First-principles data

crystal; space group; case; theory; remark; cell volume per atom [Å³/atom]; experimental value
Be2Zn3Se5; R3m; -; DFT-PBEsol; -; 20.2; -
Ga7NP6; I-4m2; -; DFT (LDA); -; 18.3; -
NaZnP; P-6m2; -; DFT-PBEsol; -; 20.3; -
Sn4S2SeTe; I-4m2; at a pressure of 1.5 GPa; DFT (r2SCAN); -; 26.6; -
Sb2Se3; P21/m; -; DFT-PBEsol; -; 28.4; Sb2Se3 (Pnma): volume 26.92 Å³/atom (diffraction)
ScPdCuGe2; I-4m2; -; SevenNet-l3i5 (machine-learned potential); -; 16.7; -
SnHfO3; R3m; -; PET-OMAD-S+D3(BJ) (machine-learned potential); -; 13.8; -
Hf3MoSi2; P2/m; -; MACE-MPA-0 (machine-learned potential); -; 17.3; -
TiRh7; Fm-3m; -; PET-MAD-S 1.6 (machine-learned potential); -; 13.8; -
Pd; -; -; DFT-PBEsol; -; 14.6; volume 14.75 Å³/atom (diffraction)
GaAlBP3; P3m1; at a pressure of 4 GPa; PET-MAD-S 1.6 (machine-learned potential); -; 16.8; -
Ca3PbSe4; Pmmm; -; MS-PBEl; -; 27.9; -
NiCuGe; Amm2; -; AM05; -; 13.8; -
SrRuO3; I4/mcm; biaxially strained by +1% in the (110) plane; PET-OMat-S (machine-learned potential); -; 12.6; unstrained SrRuO3 (Pnma): volume 12.08 Å³/atom (diffraction)
Ca3AlN3; P4/mmm; -; PET-MAD-S 1.6 (machine-learned potential); -; 16.2; -
Zr3N2; R-3m; -; hybrid DFT (HSE06); -; 14.4; -
BaLa3Pd; I4mm; -; PET-OMat-S (machine-learned potential); -; 40.1; -
RbMg4P2As; P4/mmm; uniaxial strain ε = +3.6% along [100]; PBEsol+D3(BJ); -; 23.9; -
Sc2AsSe; Pmmn; -; DFT (r2SCAN); -; 20.6; -
Sn2HfTe6; C2/m; -; rev-vdW-DF2; -; 32.6; -
Co3PdC; Pm-3m; -; DFT-PBEsol; -; 10.4; -
A15 V3Sn; -; biaxially strained by -0.5% in the (001) plane; MS1; -; 15.0; unstrained V3Sn (Pm-3n): volume 15.39 Å³/atom (diffraction)
RhSbO4; Cmmm; -; DFT (LDA); -; 10.9; -
In2GaP3; I-4m2; -; DFT (r2SCAN); -; 23.8; -
LiFe2IO6; R3; -; SevenNet-0 (machine-learned potential); -; 11.8; -
BaMn2Bi2; P-3m1; -; hybrid DFT (HSE06); not the ground state; 33.4; -
Ba2Sc2O5; P4/mmm; at a pressure of 6 GPa; rigid-ion Morse (force field); -; 15.1; -
MoFe3; I4/mmm; -; DFT (r2SCAN); doubtful: it relaxed to a cell whose proportions differ from the given one's by over 8%; 12.6; -
LuScZnIn; I4/mmm; -; r2SCAN+SOC; -; 21.4; -
Co2NiAl3; C2/m; -3% biaxial strain in the (001) plane; r2SCAN+rVV10; -; 11.4; -
CdY2PbO6; R3; -; SCAN+rVV10; -; 14.3; -
TaMo3S4Se2Te2; P3m1; -; HSE06+D3(BJ); -; 19.0; -